DFT results

Q: What does DFT (PBE) give for CaPt3 in No. 221?
A: The volume is 17.2 Å³ per atom.

Task: estimate the r2SCAN+rVV10 result for YNiAl2 in No. 63.
Answer: density 4.76 g/cm³, energy above competing phases -39 meV/atom, cohesive energy 4.86 eV/atom and states at Fermi level 0.38 per eV per atom

Task: estimate the DFT (PBEsol) result for KYGe4 in No. 166.
Answer: resistivity at 300 K of a square wire 8 nm wide 54.4 μΩ cm

Q: What does PBEsol, harmonic give for Li6BeSi2 in No. 187?
A: The lowest optical phonon at Γ (negative if imaginary) by PBEsol is -58 cm⁻¹, the highest phonon at Γ without the LO shift by PBEsol is 490 cm⁻¹, the lowest phonon among the waves that double the cell (negative if imaginary) by PBEsol is 84 cm⁻¹, the most imaginary phonon (negative, or 0 if there is none) by PBEsol is -58 cm⁻¹ and the top of the phonon spectrum by PBEsol is 530 cm⁻¹.

Task: estimate the DFT (r2SCAN) result for SrSbSeF in No. 12 (wavelength: 633, thickness: 10).
Answer: reflectance at 633 nm 53 %, plasmonic quality −ε1/ε2 at 633 nm 0.31, lightness L* 66, redness a* 20, yellowness b* 1 and chroma C* 20

Task: estimate the r2SCAN, of the electrons alone, at long wavelengths result for alpha-LiMgN in No. 216.
Answer: refractive index 2.133 and birefringence 0.000

Task: estimate the DFT (r2SCAN) result for zabuyelite (Li2CO3) in C2/c.
Answer: computed band gap 5.84 eV
In the lab, Li2CO3 (C2/c) shows an optical gap of 7.5 eV (roughly, between 7.1 and 7.6 eV by the onset's assumed shape, at 295 K, by reflection electron energy loss spectroscopy).

Q: What does DFT (r2SCAN) give for Lu3YB4 in No. 166?
A: The computed band gap is 0.00 eV.

Q: What does hybrid DFT (HSE06) give for Sr3YbS4 in No. 221?
A: The computed band gap is 1.82 eV.

Q: What does r2SCAN+rVV10 give for KAgO in Cmme?
A: The magnetic moment is 0.00 μB per atom.

Q: What does r2SCAN, for the best-conducting or the mean polarisation give for Pt2PbSb in No. 187?
A: The energy of the lowest plasmon for the best-conducting or the mean polarisation is 14.19 eV.

Task: estimate the DFT (r2SCAN) result for YAlBr6 in No. 146.
Answer: density 3.80 g/cm³, energy above competing phases 22 meV/atom and cohesive energy 3.65 eV/atom